Simulation summary

With DFT (LDA), we obtain for SrCaAuP (F-43m) a V/N of 22.9 Å^3/atom.
With hybrid DFT (HSE06), we obtain for SrHfO3 (No. 63) (+1.5% equibiaxial strain in (010)) a calculated electronic band gap of 5.50 eV. In the lab, unstrained SrHfO3 (cubic perovskite, Pm-3m) shows a band gap of 6.1 eV.
With DFT-PBEsol, we obtain for Pt (Fm-3m) an electronic DOS in a window of about ±0.4 eV centered on the Fermi energy of 1.524 states/eV per atom.
With hybrid DFT (HSE06), we obtain for BaZn3O4 (No. 65) a calculated minimum direct band gap of 1.810 eV.
With DFT (r2SCAN), we obtain for CaPdRuSiGe (C2221) a volumetric mass density of 6.611 g/cm^3, an avg. NN distance rNN of 2.554 Å, a length of lattice vector a of 5.830 Å, a b of 10.30 Å, a c-axis lattice parameter of 5.829 Å and an average distance from Ge to its 5 nearest neighbors of 2.500 Å.
Calculations on VMoO2 (No. 166) with AM05 yield a wavenumber of the lowest-lying optical phonon at the Brillouin zone centre (negative if imaginary) of 140.5 cm^-1.
With r2SCAN+D3(BJ)-ATM, we obtain for ZrRhPdAl (No. 216) a ΔHf of -0.90 eV per atom.
With HISS, we obtain for Sr2WCO6 (No. 2) (remark: doubtful) a me* of 0.42 m₀.
With DD-PBE0+SOC, we obtain for CaZnOTe (P63mc) a calculated electronic band gap of 2.32 eV.
Calculations on AgCu (No. 194) (same cell size and shape as SnCu) with hybrid DFT (HSE06) yield a calculated electronic band gap of 0.00 eV.
Calculations on CaMg5P4 (No. 164) (+1.6% equibiaxial strain in (0001)) with DFT-PBEsol yield a calculated minimum direct band gap of 1.710 eV.
Calculations on GaB3N2Sb2 (No. 44) with r2SCAN+D3(BJ) yield a V/N of 16.5 Å^3/atom.
Calculations on Cs2ZnGeCl6 (No. 225) with DFT (r2SCAN) (remark: doubtful: two programs disagree under PBEsol) yield a calculated minimum direct band gap of 2.978 eV.
Calculations on PbHfO3 (No. 11) with hybrid DFT (HSE06) yield a calculated minimum direct band gap of 3.764 eV. When PbHfO3 (perovskite, Pbam) is measured, the band gap is 3.4 eV (optical measurement).
Calculations on CsNa2I3 (No. 164) with hybrid DFT (HSE06) yield a volumetric mass density of 3.744 g/cm^3, an avg. NN distance rNN of 3.388 Å, a length of lattice vector a of 4.835 Å, a c-axis lattice parameter of 12.26 Å and an avg. NN distance at the Na site (6 neighbors) of 3.311 Å.
With HISS, we obtain for TaCoGe (P4/nmm) (-0.75% uniaxial strain along [001]) a calculated electronic band gap of 0.00 eV.
With DFT (r2SCAN), we obtain for YPd2AlGa2 (No. 164) an electron-phonon resistivity at 300 K of 28.8 micro-ohm cm.
Calculations on Ca2MnO3 (No. 164) with DFT (r2SCAN) yield a calculated electronic band gap of 1.91 eV.
With vdW-DF3-opt1, we obtain for Ta2MoN3 (R32) (+1% uniaxial strain along [0001]) a calculated electronic band gap of 0.00 eV.
Calculations on LaCuSe2 (No. 166) with optPBE-vdW yield a wavenumber of the lowest-lying optical phonon at the Brillouin zone centre (negative if imaginary) of 54.15 cm^-1.
With DFT (r2SCAN), we obtain for BAl2P2As (No. 119) a directional harmonic mean hole mass ⟨1/mh*⟩⁻¹ of 0.303 m₀.
Calculations on MgIn2Te4 (No. 111) with PET-OMat-S (machine-learned potential) yield a ΔHf of -0.50 eV per atom.
With HISS, we obtain for Ti2Se3 (No. 167) (+1% equibiaxial strain in (0001)) (remark: doubtful) a calculated electronic band gap of 1.54 eV.
With LAK, we obtain for face-centered cubic Ru a calculated electronic band gap of 0.00 eV. Experimentally, Ru (phase not stated) has a band gap of 0 eV (a metal, no gap).
Calculations on Ba2La2InGa3Al4 (I4mm) with PBEsol+D3 yield a ΔHf of -0.41 eV per atom.
With hybrid DFT (HSE06), we obtain for ilmenite NiTiO3 (remark: not the ground state) a length of lattice vector a of 5.023 Å, a c-axis lattice parameter of 13.79 Å, a volumetric mass density of 5.113 g/cm^3, an avg. NN distance rNN of 1.896 Å, a minimum first-shell distance around Ti of 1.857 Å and a longest center-to-vertex distance in the Ti coordination polyhedron of 2.090 Å. As measured, it has a = 5.028, c = 13.812 Å (powder, X-ray diffraction) and a density of 5.08 g/cm³.
Calculations on Sc2NiAl (No. 25) with DFT-PBEsol yield a S-wave velocity of the polycrystalline material of 3.173 km s⁻¹ and a Debye temperature ΘD from the average sound velocity of 407.5 K.
With hybrid DFT (HSE06), we obtain for In2Al3P4Sb (R3m) (+2% biaxial strain in the (11-20) plane) an out-of-plane strain ε⊥ for the (11-20) orientation of -1.160 %.
Calculations on In2B4As3Bi3 (No. 156) with r2SCAN+SOC yield a V/N of 22.0 Å^3/atom.
With DFT-PBEsol, we obtain for ordered GaAs0.8Sb0.2 (No. 44) a wavenumber of the lowest-lying optical phonon at the Brillouin zone centre (negative if imaginary) of 52.20 cm^-1, a Tr(κL)/3 at 300 K of 19.43 W/mK and a directionally averaged lattice thermal conductivity at 300 K without isotope scattering of 19.72 W/mK.
With rev-vdW-DF2, we obtain for Ca2Mg2Au4AlGa (C222) (remark: doubtful) an electronic DOS in a window of about ±0.2 eV centered on the Fermi energy of 0.440 states/eV per atom.
With PET-OMat-S+D3(BJ) (machine-learned potential), we obtain for Ga4AlPAs4 (No. 160) (-2.25% equibiaxial strain in (0001)) (remark: without LO-TO splitting) a maximum zone-center phonon frequency (no LO-TO splitting) of 445 cm^-1.